DFT results

monoclinic TlCr3O8 (space group C2/m) | r2SCAN meta-GGA | largest atomic moment: 2.22 μB | magnetisation: 0.00 T | lead of parallel spins over the best other order: -11.8 meV per magnetic atom
hexagonal MnIrAs (space group P-62m) | r2SCAN+rVV10 | largest atomic moment: 3.97 μB | magnetisation: 0.00 T | size of the spin polarisation at Fermi level: 0.0 % | lead of parallel spins over the best other order: -45.7 meV per magnetic atom
trigonal CdMnO2 (space group P3m1) | r2SCAN+U | largest atomic moment: 4.03 μB | magnetisation: 0.00 T | lead of parallel spins over the best other order: -50 meV per magnetic atom
NdCrO3 (space group Pnma) | DFT (PBE) (remark: 4f moments left out) | largest atomic moment: 2.25 μB | magnetisation: 0.00 T | lead of parallel spins over the best other order: -71 meV per magnetic atom; vs measured: ordered moment 2.55 μB (for Cr, 4.2 K)
tetragonal TiMn4ZnGa2 (space group I4_1/amd) | DFT (PBEsol) | largest atomic moment: 2.00 μB | magnetisation: 0.86 T | size of the spin polarisation at Fermi level: 69 % | lead of parallel spins over the best other order: 68 meV per magnetic atom
trigonal Hg3CrSe2F6 (space group P-3m1) | r2SCAN+rVV10 | largest atomic moment: 1.61 μB | magnetisation: 0.11 T | lead of parallel spins over the best other order: 0.0 meV per magnetic atom
Na5W14O44 (space group P-1) | r2SCAN meta-GGA (remark: the magnetic order is undecided) | largest atomic moment: 0.05 μB | magnetisation: 0.01 T | size of the spin polarisation at Fermi level: 84 %
Yb2Y3P4 (space group R-3m) | r2SCAN meta-GGA (remark: the magnetic order is undecided) | largest atomic moment: 0.33 μB | magnetisation: 0.06 T | size of the spin polarisation at Fermi level: 88 % | lead of parallel spins over the best other order: 1 meV per magnetic atom
LiMn2CrO4 (space group Imma) | r2SCAN+U | largest atomic moment: 4.16 μB | magnetisation: 0.45 T | lead of parallel spins over the best other order: -63 meV per magnetic atom
Sr4Ni11O25 (space group P-1) | r2SCAN+rVV10 | largest atomic moment: 1.46 μB | magnetisation: 0.00 T | lead of parallel spins over the best other order: -8 meV per magnetic atom
tetragonal ZnNi2F6 (space group P4_2/mnm) | r2SCAN meta-GGA | largest atomic moment: 1.71 μB | magnetisation: 0.00 T | lead of parallel spins over the best other order: -19 meV per magnetic atom
tetragonal LuCo2P2 (space group I4/mmm) | r2SCAN meta-GGA | largest atomic moment: 0.80 μB | magnetisation: 0.00 T | size of the spin polarisation at Fermi level: 0.0 % | lead of parallel spins over the best other order: -3 meV per magnetic atom
cubic MnPdTe (space group F-43m) | r2SCAN meta-GGA | largest atomic moment: 4.36 μB | magnetisation: 0.00 T | size of the spin polarisation at Fermi level: 0.0 % | lead of parallel spins over the best other order: -15 meV per magnetic atom
triclinic CdFe(CO3)2 (space group P-1) | r2SCAN+U | largest atomic moment: 3.49 μB | magnetisation: 0.00 T | lead of parallel spins over the best other order: -2 meV per magnetic atom
hexagonal CrNiP (space group P-62m) | r2SCAN meta-GGA | largest atomic moment: 2.88 μB | magnetisation: 0.99 T | size of the spin polarisation at Fermi level: 50 % | lead of parallel spins over the best other order: 59 meV per magnetic atom; vs measured: CrNiP (Pnma): saturation moment per atom 0.272 μB (polycrystal, 4.2 K, SQUID magnetometry)
tetragonal Ti2Tc (space group I4/mmm) | r2SCAN meta-GGA | largest atomic moment: 0.48 μB | magnetisation: 0.30 T | size of the spin polarisation at Fermi level: 11 % | lead of parallel spins over the best other order: 15 meV per magnetic atom
Fe2CoSi2 (space group C2/m) | r2SCAN meta-GGA | largest atomic moment: 2.85 μB | magnetisation: 0.67 T | size of the spin polarisation at Fermi level: 90 % | lead of parallel spins over the best other order: 369.9 meV per magnetic atom
Na2FeCrS4 (space group P2/m) | r2SCAN meta-GGA | largest atomic moment: 3.85 μB | magnetisation: 0.00 T | lead of parallel spins over the best other order: -59 meV per magnetic atom
tetragonal YMnC (space group P4_2/nnm) | r2SCAN meta-GGA | largest atomic moment: 2.89 μB | magnetisation: 0.00 T | size of the spin polarisation at Fermi level: 0.0 % | lead of parallel spins over the best other order: -111 meV per magnetic atom
monoclinic Ni2Mn5O12 (space group C2/m) | DFT (PBE) | largest atomic moment: 2.34 μB | magnetisation: 0.29 T | lead of parallel spins over the best other order: -144.2 meV per magnetic atom
orthorhombic MnF3 (space group Cmcm) | r2SCAN+U | largest atomic moment: 3.16 μB | magnetisation: 0.00 T | lead of parallel spins over the best other order: -13 meV per magnetic atom; vs measured: MnF3 (monoclinic, C2/c): ordered moment 4 μB (for Mn, neutron diffraction)
tetragonal BaGdMo2N5 (space group P4/mmm) | r2SCAN meta-GGA (remark: the magnetic order is undecided) | largest atomic moment: 6.90 μB | magnetisation: 0.62 T | size of the spin polarisation at Fermi level: 13 % | lead of parallel spins over the best other order: 3 meV per magnetic atom
Mn2FeNbO6 (space group R3) | r2SCAN meta-GGA | largest atomic moment: 4.05 μB | magnetisation: 0.00 T | lead of parallel spins over the best other order: -151 meV per magnetic atom
CrSbO4 (space group I41md) | r2SCAN meta-GGA | largest atomic moment: 2.38 μB | magnetisation: 0.00 T | lead of parallel spins over the best other order: -13.7 meV per magnetic atom
Mg3V2O5 (space group R3m) | r2SCAN+U | largest atomic moment: 2.20 μB | magnetisation: 0.00 T | lead of parallel spins over the best other order: -288 meV per magnetic atom
rhombohedral EuPdPt2 (space group R-3m) | r2SCAN meta-GGA | largest atomic moment: 6.73 μB | magnetisation: 1.04 T | size of the spin polarisation at Fermi level: 52 % | lead of parallel spins over the best other order: 12 meV per magnetic atom
cubic K2NiOsO6 (space group Fm-3m) | r2SCAN+U | largest atomic moment: 1.74 μB | magnetisation: 0.00 T | lead of parallel spins over the best other order: -24 meV per magnetic atom
CoCrO4 (space group Cmcm) | r2SCAN meta-GGA | largest atomic moment: 2.48 μB | magnetisation: 0.00 T | lead of parallel spins over the best other order: -10 meV per magnetic atom
orthorhombic GaCr4Se8 (space group Imm2) | DFT (PBE) | largest atomic moment: 2.68 μB | magnetisation: 0.45 T | size of the spin polarisation at Fermi level: 96 % | lead of parallel spins over the best other order: 18.3 meV per magnetic atom
orthorhombic YFe3Co2 (space group Cmmm) | r2SCAN meta-GGA | largest atomic moment: 2.79 μB | magnetisation: 1.43 T | size of the spin polarisation at Fermi level: 54 % | lead of parallel spins over the best other order: 139 meV per magnetic atom
Li2EuGeO4 (space group I-42m) | r2SCAN meta-GGA | largest atomic moment: 6.74 μB | magnetisation: 0.88 T | lead of parallel spins over the best other order: 1 meV per magnetic atom
rhombohedral La3Mg4Cd4 (space group R-3m) | r2SCAN meta-GGA (remark: the magnetic order is undecided) | largest atomic moment: 0.07 μB | magnetisation: 0.02 T | size of the spin polarisation at Fermi level: 7 % | lead of parallel spins over the best other order: 2 meV per magnetic atom